Crystal	Symmetry	Case	Functional	Remark	Result	observed
ilmenite CdTiO3	-	-	optB88-vdW	-	V/N 12.1 Å³/atom	volume = 11.85 Å³/atom (diffraction)
B3Sb2As	Imm2	-	PET-OMAD-S (machine-learned potential)	-	polycrystalline transverse sound velocity 3.576 km/s; θ_D from the mean sound velocity 464.1 K	-
CaCdO2	P4/mmm	-	DFT-PBEsol	-	bulk modulus B_0 128 GPa	-
Li2CuP	P6_3/mmc	-	PET-OMAD-S (machine-learned potential)	without LO-TO splitting	highest optical phonon frequency at Γ 438 1/cm	-
B6P	R-3m	(0001) biaxial strain, ε = +2.4%	WC	-	E(ε) − E(0) 15.98 meV atom⁻¹; average of the two in-plane principal stresses (tension taken as positive) 11.82 GPa	-
K4ClF3	Pm-3m	-	DFT-PBE	-	electron effective mass m* 0.54 mₑ	-
Zr2NbCN2	P3m1	-	DFT-r2SCAN	-	calculated E_g 0.00 eV	-
CuIr	P4/mmm	-	vdW-DF-cx	-	V/N 13.1 Å³/atom	-
ZrIr2Zn	Fm-3m	-	DFT-PBEsol	-	V/N 15.4 Å³/atom	-
Sr4Cl7F	P-43m	-	DFT (LDA)	-	formation enthalpy -2.86 eV/atom	-
TiGa3	P4/mmm	on the lattice of TiAl3	DFT-PBEsol	-	electronic density of states near the Fermi level (within about 0.2 eV) 0.643 states/eV per atom; ⟨v_F⟩ 4.608 10⁵ m/s; isotropically averaged Drude plasma energy 5.273 eV; ω_p (basal plane) 5.375 eV; ħω_p,c 5.061 eV; orientationally averaged ρλ figure of merit 10.05 10⁻¹⁶ Ω m²	-
MgGeN2	R-3m	-	DFT-r2SCAN	doubtful	formation enthalpy -0.54 eV/atom	-
CdCN2	R-3m	external pressure of 20 GPa	HSE06@PBE	-	calculated E_g 3.40 eV	-
TiCuAl	F-43m	-	DFT-r2SCAN	-	lowest q = 0 optical phonon frequency ν_opt (minus sign if imaginary) 264.5 1/cm	-
cubic SrF2	-	external pressure of 20 GPa	DFT-PBEsol	-	calculated E_g 7.95 eV	-
CaZn2P2	P-3m1	-	DFT-r2SCAN	-	electron effective mass m* 0.33 mₑ	-